compound & symmetry & theory & lattice constant a [Å] & lattice constant b [Å] & lattice constant c [Å] & observed \\
\hline
La3LuSe6 & Pnnm, #58 & RPBE & 14.949 & 17.992 & 4.234 & a = 14.62, b = 17.574, c = 4.154 Å (single crystal, 193 K, single-crystal X-ray diffraction, on the paper's own axes) \\